DFT results

Task: estimate the HSE06 hybrid DFT result for ordered TlAgSe0.5Te0.5 (P-6m2).
Answer: formation energy from the elements -0.29 eV atom⁻¹

Q: What does DFT (PBEsol) give for Al3In3P2Sb4 (P3m1) (external pressure of 1.5 GPa) (remark: without LO-TO splitting)?
A: The highest optical phonon frequency at Γ is 423 1/cm.

Q: What does LAK give for SnCaSc2O6 (R3)?
A: The average electron effective mass is 0.58 m_0.

Task: estimate the PET-OMat-S+D3(BJ) (machine-learned potential) result for TiMg2O4 (C2/m).
Answer: volume per atom 11.7 A^3/atom

Task: estimate the DSH result for NaRhSSe (R3m).
Answer: calculated lowest direct bandgap 2.190 eV

Task: estimate the r2SCAN meta-GGA result for MgCdSc8Zr2 (I4/mmm).
Answer: wavenumber of the lowest-lying optical phonon at the Brillouin zone centre (negative if imaginary) 71.98 1/cm

Task: estimate the HSEsol result for ordered Ca4Sn0.5Ge0.5P (I4/mmm) (external pressure of 3 GPa).
Answer: volume per atom 27.3 A^3/atom

Task: estimate the HISS+SOC result for InCu2LaO4 (P-3m1) (+3% (0001) biaxial strain, out-of-plane dimension fixed).
Answer: wavenumber of the lowest-lying optical phonon at the Brillouin zone centre (negative if imaginary) 38.62 1/cm

Q: What does r2SCAN meta-GGA give for ordered CdS0.5Se0.5 (R3m) ((0001) in-plane biaxial strain of +1.5%)?
A: The lattice parameter a is 4.311 Å, the c is 20.57 Å, the density ρ is 5.054 g/cm^3, the avg. NN distance rNN is 2.587 Å, the minimum distance from S to its nearest neighbors is 2.553 Å and the distance from sulfur to the furthest atom in its first coordination sphere is 2.595 Å.

Task: estimate the PET-MAD-S 1.6 (machine-learned potential) result for Nb4N5 (I4/m) ((001) in-plane biaxial strain of +1.6%).
Answer: wavenumber of the lowest-lying optical phonon at the Brillouin zone centre (negative if imaginary) 102.2 1/cm

Q: What does DFT (PBEsol) give for AgSrGe3 (I4mm)?
A: The formation energy from the elements is -0.34 eV atom⁻¹.

Q: What does r2SCAN meta-GGA give for ordered CuIn0.5Ga0.5Te2 (I-4)?
A: The volume per atom is 28.8 A^3/atom.

Q: What does r²SCAN+rVV10 give for HgGeS (P3m1) (+2.4% (0001) biaxial strain, out-of-plane dimension fixed)?
A: The wavenumber of the lowest-lying optical phonon at the Brillouin zone centre (negative if imaginary) is 23.13 1/cm.

Q: What does r2SCAN meta-GGA give for ZnLiCu2La4Si4 (Imm2) (remark: doubtful: the cell and its end members may not have kept one structure)?
A: The excess enthalpy over a mechanical mixture of P-6m2 La2CuZnSi2 and P-6m2 La2CuLiSi2 is 3.745 meV atom⁻¹.

Q: What does DFT (PBEsol) give for BaSi2 (P4_332) ((111) in-plane biaxial strain of +2%)?
A: The volume per atom is 25.4 A^3/atom.
Measurements on unstrained BaSi2 (P-3m1) find a volume of 25.20 Å³/atom (diffraction).

Q: What does DFT (PBEsol) give for PdTe3Se2 (P2/m)?
A: The bulk modulus B is 46 GPa.